r2SCAN run on TaW2 in Fmmm finished: volume = 17 Å³/atom
MACE-MPA-0 (machine-learned potential) run on YTaGe2 in Pmc2_1 finished: volume = 19 Å³/atom
PBE+D3(BJ) run on NbWSeSTe2 in P3m1, 2/2 superlattice finished: volume = 22 Å³/atom
PBE+D3(BJ) run on ordered Zr0.5Ti0.5S2 in P-3m1 finished: volume = 20 Å³/atom
PET-OMat-S (machine-learned potential) run on SrCaCo2O4 in P4/mmm, 2/2 superlattice finished: volume = 13 Å³/atom
MACE-MPA-0 (machine-learned potential) run on Al4SbAsBi2 in P-4m2, 3/3 superlattice finished: volume = 30 Å³/atom
PBE run on IrCoSi2 in Pmc2_1 finished: volume = 13 Å³/atom
PET-OMat-S (machine-learned potential) run on ZrN in P6_3/mmc finished: volume = 12 Å³/atom; vs experiment: ZrN (Fm-3m): volume 11.99 Å³/atom (diffraction)
r2SCAN run on Ga4Sb3P in P-43m finished: volume = 26 Å³/atom
LDA run on Pt4S3Se4Te in P3m1 finished: volume = 19 Å³/atom
PBEsol run on CuAu-I ordered InGaAs2 in P-4m2 finished: volume = 25 Å³/atom
rev-vdW-DF2 run on WMoSeSTe2 in P3m1, 2/2 superlattice finished: volume = 22 Å³/atom
PBE+D3(BJ) run on BeBr2 in Ibam finished: volume = 26 Å³/atom; vs experiment: volume 26.77 Å³/atom (diffraction)
PBE run on CoIr in P-3m1, 3/3 superlattice finished: volume = 13 Å³/atom
r2SCAN run on CdZn3S2Te2 in P3m1 finished: volume = 25 Å³/atom
PET-OMAD-S (machine-learned potential) run on NbWRe2P4 in Pmm2, 2/2 superlattice finished: volume = 14 Å³/atom